{"formula": "K2CdSnS4 (100) surface", "sg": "I-42m, No. 121", "case": "15.4 Å film", "xc": "SCAN", "theoretical smallest direct gap [eV]": 2.771}
{"formula": "CsZnI3 (001) surface", "sg": "C2/m, No. 12", "case": "12.3 Å film", "xc": "MS2", "theoretical smallest direct gap [eV]": 3.902}
{"formula": "Li2TlCl3 (010) surface", "sg": "Immm, No. 71", "case": "12.8 Å film", "xc": "mBEEF", "theoretical smallest direct gap [eV]": 4.162}
{"formula": "ordered Mg0.5Cd0.5S (010) surface", "sg": "Pmc2_1, No. 26", "case": "14.1 Å film", "xc": "PBEsol", "theoretical smallest direct gap [eV]": 2.204}
{"formula": "lanthanum tribromide", "case": "film with its surfaces parallel to the (0001) planes, about 11 Å thick", "xc": "HSE06", "theoretical smallest direct gap [eV]": 4.586}
{"formula": "ordered SnS0.5Se1.5", "sg": "Cm, No. 8", "case": "atomically thin sheet, 1 layer", "xc": "LAK", "theoretical smallest direct gap [eV]": 1.584}
{"formula": "SrHOI", "sg": "Pnma, No. 62", "xc": "HISS", "theoretical smallest direct gap [eV]": 5.252}
{"formula": "ordered Cd0.8Hg0.2S0.8Se0.2 (010) surface", "sg": "Imm2, No. 44", "case": "4.2 Å film", "xc": "HISS", "theoretical smallest direct gap [eV]": 2.842}
{"formula": "Ca2CdO3", "sg": "Immm", "case": "(001) surface, 10.0 Å film", "xc": "HISS", "theoretical smallest direct gap [eV]": 3.189}
{"formula": "CaMg5As4", "sg": "P-3m1, No. 164", "xc": "HSE06", "theoretical smallest direct gap [eV]": 1.957}
{"formula": "LiScF4", "sg": "I41/a", "case": "(001) surface, 5.0 Å film", "xc": "HSE12s", "theoretical smallest direct gap [eV]": 9.917}
{"formula": "Ag2GaBO4", "sg": "I-4", "case": "(100) surface, 4.8 Å film", "xc": "HSE06", "theoretical smallest direct gap [eV]": 3.066}
{"formula": "CuHgSI (010) surface", "sg": "Pna2_1, No. 33", "case": "12.5 Å film", "xc": "HISS", "theoretical smallest direct gap [eV]": 2.501}
{"formula": "Ga3AlBAs5", "sg": "Cm", "xc": "r2SCAN+D3(BJ)", "theoretical smallest direct gap [eV]": 1.220}
{"formula": "Sc6AlN7", "sg": "C2/m, No. 12", "xc": "HSEsol", "theoretical smallest direct gap [eV]": 1.661}
{"formula": "Be3N2", "sg": "P63/mmc", "case": "(10-10) surface, 7.4 Å film", "xc": "N12-SX", "theoretical smallest direct gap [eV]": 4.063, "lab value": "Be3N2 (Ia-3): band gap = 3.8 eV (film, ellipsometry)"}
{"formula": "K2PdS2 (010) surface", "sg": "Cmc2_1, No. 36", "case": "5.7 Å film", "xc": "HSE06", "theoretical smallest direct gap [eV]": 2.442}
{"formula": "SbAlTe3", "sg": "P2_1/m, No. 11", "xc": "HSE12s", "theoretical smallest direct gap [eV]": 0.237}
{"formula": "HgGa2Se2", "sg": "C2/m, No. 12", "xc": "LDA", "theoretical smallest direct gap [eV]": 0.914}
{"formula": "BaTiF6", "sg": "R-3m", "xc": "HSE06", "theoretical smallest direct gap [eV]": 6.948}
{"formula": "Zr2TiS6", "sg": "C2/m, No. 12", "xc": "r2SCAN-L", "theoretical smallest direct gap [eV]": 0.809}
{"formula": "Tl2HgSnTe4 (100) surface", "sg": "I-42m, No. 121", "case": "8.4 Å film", "xc": "HISS+SOC", "theoretical smallest direct gap [eV]": 1.390}
{"formula": "BeAs2", "sg": "P2_1/c, No. 14", "xc": "PBEsol+D3(BJ)", "theoretical smallest direct gap [eV]": 0.889}
{"formula": "GeSc2Te4 (100) surface", "sg": "I-4m2, No. 119", "case": "8.7 Å film", "xc": "rSCAN", "theoretical smallest direct gap [eV]": 0.724}